| crystal | symmetry | system | method | remark | result | observed |
|---|---|---|---|---|---|---|
| Ni7P6O24 | P-1, no. 2 | - | Boltzmann equation in r2SCAN+U | without scattering by electrons or spins; metallic, and in good metals electrons carry most of the heat; the lattice part leaves out scattering by electrons, so may be too high | r2SCAN+U Boltzmann-transport phonon thermal conductivity anisotropy factor (highest/lowest direction) at T = 300 K 1.41; r2SCAN+U BTE phonon thermal conductivity κph in the direction of poorest heat conduction at 300 K 2.06 W m-1 K-1; r2SCAN+U BTE lattice thermal conductivity κ_lat at 300 K, averaged over x, y and z 2.48 W m-1 K-1; average κ_lat (r2SCAN+U, 300 K, grain size 20 nm) 1.61 W m-1 K-1 | - |
| Ag2SiTe2Se | Cmc21, no. 36 | - | DD-r2SCANH with spin-orbit coupling | - | calculated energy gap 1.12 eV | - |
| Mg3TeSe2 | Cmc21, no. 36 | temperature: 300, grain: 20 | r2SCAN | - | highest principal lattice thermal conductivity (LTC) at 300 K from an r2SCAN phonon BTE calculation 11.22 W m-1 K-1; Tr(κL)/3 of the isotopically pure material at 300 K (BTE, r2SCAN functional) 10.10 W m-1 K-1; r2SCAN BTE 4ph share of heat-carrying phonon scattering at T = 300 K 12.9 %; mean free path above which phonons carry half of the heat at 300 K (Boltzmann transport, r²SCAN) 101.8 nm; lattice thermal conductivity along the a axis at 300 K from the Boltzmann transport equation with r2SCAN 8.56 W m-1 K-1; component of the lattice thermal conductivity tensor along b at 300 K (DFT-r2SCAN, BTE) 8.99 W m-1 K-1 | - |
| Ta3Bi7O18 | P1, no. 1 | - | r2SCAN+rVV10 | - | formation energy -2.08 eV atom⁻¹ | - |
| Cs2Se3 | Cmc21, no. 36 | - | HSE06 | - | calculated energy gap 1.65 eV | - |
| GaZnLuO4 | R3m, no. 160 | - | r2SCAN0 | - | formation energy -2.64 eV atom⁻¹ | - |
| InTi2C MAX phase | - | - | r2SCAN | - | mass density 6.15 g cm⁻³; decomposition energy (negative if stable) -43 meV atom⁻¹; cohesive energy (E_coh) 5.63 eV atom⁻¹; electronic density of states at the Fermi level N(EF) 0.28 per eV per atom | density = 6.2 g/cm³ (theoretical density from lattice parameters) |
| MgGeAs2 | I-42d, no. 122 | - | HSE06+D3 | - | calculated energy gap 1.78 eV | - |
| Y4CdIn3 | P4/mmm | - | r2SCAN with the coupling to phonons | - | electronic heat capacity coefficient calculated with r2SCAN, after any correction for spin-orbit interaction 12.17 mJ/(mol K²) | - |
| Al2TbGe2 | P-3m1, no. 164 | - | r2SCAN+rVV10 | - | ratio of the second-largest to the largest principal plasma energy 1; solar absorptance αs (flat surface) 48 %; visible light transmittance of a film 10 nm thick 28 %; Q_LSP (−ε′/ε″) at 633 nm 0.00; optical reflectivity at a wavelength of 633 nm 43 %; reflectance contrast between polarisations at 633 nm 0 points | - |
| In6Se7 | P21/m, no. 11 | - | Boltzmann equation in r2SCAN | - | mean relative phonon linewidth at 300 K (BTE, r2SCAN) 9.10 % | - |
| NaCl-type ZrAs | - | - | Meep, on r2SCAN | - | wire-grid polarizer extinction ratio at 365 nm 24.1 dB; wire-grid polarizer transmittance at 365 nm 66 % | - |
| Co8Fe | I4/mmm, no. 139 | - | r2SCAN | - | max. atomic moment 2.93 Bohr magnetons; saturation magnetisation μ_0M_s 2.07 T; magnitude of the spin polarization at the Fermi level 59 %; FM stabilisation energy against the most favourable competing order 175 meV per magnetic atom | - |
| V2TaC | C2/m, no. 12 | - | r2SCAN | - | electrical resistivity of a square nanowire 8 nm wide at 300 K (r2SCAN) 27.3 μΩ·cm | - |
| BaMn4Cl12 | Im-3 | - | r2SCAN+U+rVV10 | - | compression modulus 31 GPa | - |
| melilite-type Be2La2GeO7 | - | - | r2SCAN | - | volume per atom 12.2 Å³/atom | volume = 12.26 Å³/atom (diffraction) |
| Na2Au2Sn | C2/c | (100) surface | r2SCAN | - | specific surface energy 0.53 J/m^2 | - |
| In2PbS4 | Pnma, no. 62 | - | r2SCAN+rVV10 | - | highest principal lattice thermal conductivity (LTC) at 300 K from an r2SCAN phonon BTE calculation 1.07 W m-1 K-1 | - |
| Cu4NiHo | Cmmm, no. 65 | - | r2SCAN | 4f moments left out | magnetic moment per atom 0.00 μ_B/atom | - |
| Sc3SbTe3 | Pm-3m, no. 221 | - | HSE06 | - | calculated energy gap 0.00 eV | - |
| ZrHf3N3 | I-43m, no. 217 | - | r2SCAN | - | mass density 11.86 g cm⁻³; decomposition energy (negative if stable) 68 meV atom⁻¹; cohesive energy (E_coh) 7.24 eV atom⁻¹; electronic density of states at the Fermi level N(EF) 0.45 per eV per atom | - |
| DyAlCO | P63mc | - | r2SCAN+rVV10 | - | maximum acousto-optic figure of merit M2 for longitudinal waves 0.46 10⁻¹⁵ s³/kg; maximum Brillouin figure of merit n⁷p²/(ρv) 74.0 10⁻⁹ m² s/kg; dn_avg/dP -0.24 10⁻³ per GPa; highest photoelastic stress coefficient 3.26 per TPa | - |
| Sc2OsZn | P4/mmm | - | r2SCAN | - | mass density 8.16 g cm⁻³; decomposition energy (negative if stable) -28 meV atom⁻¹; cohesive energy (E_coh) 4.89 eV atom⁻¹; electronic density of states at the Fermi level N(EF) 0.51 per eV per atom | - |
| YNi2B2C | I4/mmm | - | r2SCAN, from the Fermi surface | - | directionally averaged Drude plasma energy 4.73 eV | plasma energy = 4.25 eV (reflectance and EELS) |